SrTa3O8 in Cmmm, orthorhombic by r2SCAN => ΔH_f -3.12 eV atom⁻¹
Pd2Cu5Be5 in P4/mmm, tetragonal by r2SCAN => D_calc 7.64 g/cm^3, energy relative to competing phases 24 meV atom⁻¹, cohesion energy 4.11 eV atom⁻¹, density of states at the Fermi energy 0.30 per eV per atom
Nb3B2 in P4/mbm, tetragonal by r2SCAN with the coupling to phonons => linear specific heat coefficient γ_el (r2SCAN, incl. any SOC correction) 3.86 mJ/(mol K²)
YIn11N12 in Cm, monoclinic, (010)-oriented surface by r2SCAN+rVV10 => surface energy 1.70 J m⁻²
TiGe2O6 in P42/mnm, tetragonal, (110)-oriented surface by r2SCAN => surface energy 0.91 J m⁻²
SrZnOTe in R3m, rhombohedral by rev-vdW-DF2 => D_calc 5.27 g/cm^3, energy relative to competing phases -30 meV atom⁻¹
Hf3Ti2TaN6 in P63/mmc, hexagonal by r2SCAN => K_0 281 GPa
MgPdO3 in R-3, rhombohedral, wavelength: 193 by HSE06 with independent particles => α at 193 nm based on the HSE06 electronic structure 138.11 per μm, electronic dielectric constant ε_∞ (HSE06, IPA) 5.90, HSE06 Abbe number 10.9
Mg5Bi2Sb8 in I4122, tetragonal, temperature: 900, bands: hse06 by Boltzmann transport with scattering in proportion to the density of states (r2SCAN's bands fitted to HSE06's, with spin-orbit coupling) => undoped Seebeck coefficient at 900 K (scattering rate proportional to the DOS) -443 μV K⁻¹
ZnCo3S4 in I-42m, tetragonal, temperature: 300 by r2SCAN => Γ_4ph/Γ_total of heat-carrying phonons at 300 K (r2SCAN, BTE) 17.2 %, r2SCAN BTE mean free path Λ_50 at 50% thermal conductivity accumulation at 300 K 422.5 nm
NaLa2Y in R-3m by r2SCAN => net magnetization 0.00 Bohr magnetons per atom
Cs2PbSi in I-42d by r2SCAN => calculated bandgap 0.98 eV
CoPN2 in Fdd2, orthorhombic, (112)-oriented surface by r2SCAN => surface energy 0.95 J m⁻²
Al6WO12 in R-3, rhombohedral, temperature: 300 by r2SCAN => max. principal κ_L (300 K, BTE, r2SCAN) 15.02 W/(m K), Tr(κ_L)/3 of the isotopically pure material at 300 K (BTE, r2SCAN functional) 14.96 W/(m K), Γ_4ph/Γ_total of heat-carrying phonons at 300 K (r2SCAN, BTE) 2.2 %, r2SCAN BTE mean free path Λ_50 at 50% thermal conductivity accumulation at 300 K 66.6 nm, κ_ph,a (300 K, r2SCAN BTE) 14.83 W/(m K), b-axis κ_l at T = 300 K obtained by solving the BTE with the r²SCAN functional 14.83 W/(m K)
RuP4 in P41212, tetragonal by r2SCAN => atomic volume 15.5 Å3/atom; vs measured: RuP4 (P-1): volume 15.44 Å³/atom (diffraction)
CoNi2Cu in R-3m, rhombohedral by r2SCAN => ΔH_f 0.03 eV atom⁻¹